Computed values

fluorite-type strontium dichloride in Fm-3m, #225 was studied in HSE03, where its calculated E_g (direct) equals 6.568 eV. Experimentally, SrCl2 (Fm-3m) has a band gap of 7.5 eV (Cl K and L2).
RbAgAu2Se2 in C2/m was studied in HSE06 hybrid DFT, where its calculated E_g (direct) equals 2.618 eV.
Within r2SCAN0, Zn3Be2S4Se in I-4m2, #119 (+1.2% shear strain between [100] and [001]) is found to have a calculated E_g (direct) of 4.891 eV.
molybdic anhydride in P63, #173 (-2.4% biaxial strain in the (10-10) plane) was studied in B1WC, where its calculated E_g (direct) equals 3.713 eV. In the lab, MoO3 (orthorhombic alpha-MoO3, Pnma) shows a smallest direct gap of 3.2 eV (nanostructure, diffuse reflectance spectroscopy).
Within HSE06 hybrid DFT, chalcopyrite silver thioaluminate is found to have a calculated E_g (direct) of 3.178 eV. Experiment gives it a band gap of 3.13 eV (chalcopyrite).
Within HSE06+D3(BJ), CdAl2SnO6 in P-3m1 is found to have a calculated E_g (direct) of 0.488 eV and a m_h* (harmonic average over directions) of 1.498 m0.
Within HSE06+D3, InScS3 in P21/m, #11 (+1.5% uniaxial strain along [010]) is found to have a calculated E_g (direct) of 2.892 eV, a strain energy of 1.812 meV atom⁻¹ and a uniaxial stress (tension positive) of 1.256 GPa.
sinoite (disilicon dinitride oxide) (+1.12% shear strain between [001] and [100]) was studied in r2SCAN0, where its calculated E_g (direct) equals 7.642 eV.
Within HSE06 hybrid DFT, ZnCdTl2F6 in Fm-3m, #225 (on the lattice of Cs2CdZnF6) is found to have a calculated E_g (direct) of 5.267 eV.
Within SOGGA11-X, HfPbGe2O8 in C2/m is found to have a calculated E_g (direct) of 4.775 eV.
Within HSE06+D3, PdSe2Br6 in P-1 is found to have a calculated E_g (direct) of 2.572 eV.
Within r2SCAN meta-GGA, LaAgZnAs2 in P3m1 (on the lattice of LaAgZnP2) is found to have a calculated E_g (direct) of 0.761 eV.
Within DFT (PBEsol), MoBa3O6 in C2/m, #12 (+1.5% biaxial strain in the (001) plane) is found to have a calculated E_g (direct) of 2.399 eV.
Within r2SCAN meta-GGA, ZrHf3Ba4O12 in P4/mmm, #123 is found to have a calculated E_g (direct) of 4.036 eV.
SrCa4CdSe6 in C2/m (-2.4% biaxial strain in the (010) plane) was studied in r2SCAN0, where its calculated E_g (direct) equals 3.966 eV.
Within M06-SX, CsP3 in I4/mcm, #140 is found to have a calculated E_g (direct) of 2.152 eV.
Within HSE06+D3(BJ), BiSeBr in P63mc is found to have a calculated E_g (direct) of 1.927 eV. Measurements on BiSeBr (Pnma) find a smallest direct gap of 1.54 eV (film, room-temperature photoluminescence peak).
Within HSE06 hybrid DFT, Cs2PdTe2 in Immm is found to have a calculated E_g (direct) of 2.074 eV.
SnPbSSe in R3m, #160 (-0.8% uniaxial strain along [1-100]) was studied in HSE06 hybrid DFT, where its calculated E_g (direct) equals 0.345 eV.
Within DD-r2SCANH+SOC, discandium trisulfide in R-3, #148 is found to have a calculated E_g (direct) of 3.026 eV. As measured, Sc2S3 (Fddd) has a band gap of 2.8 eV.
Cd8S3Se5 in R3m, #160 was studied in HSE06 hybrid DFT, where its calculated E_g (direct) equals 1.538 eV.
delafossite silver indium oxide in R-3m, #166 (+2% uniaxial strain along [11-20], other dimensions held) was studied in r2SCAN meta-GGA, where its calculated E_g (direct) equals 1.426 eV. In the lab, unstrained AgInO2 (3-layer polytype, R-3m) shows a smallest direct gap of 3.0 eV (powder, diffuse reflectance).
PbAg2S2 in P-3m1 (on the lattice of BaAg2S2) was studied in r2SCAN meta-GGA, where its calculated E_g (direct) equals 0.739 eV.
Sc2CuLiSe4 in I-42m, #121 (+3.6% shear strain between [100] and [001]) was studied in HSE06 hybrid DFT, where its calculated E_g (direct) equals 2.635 eV.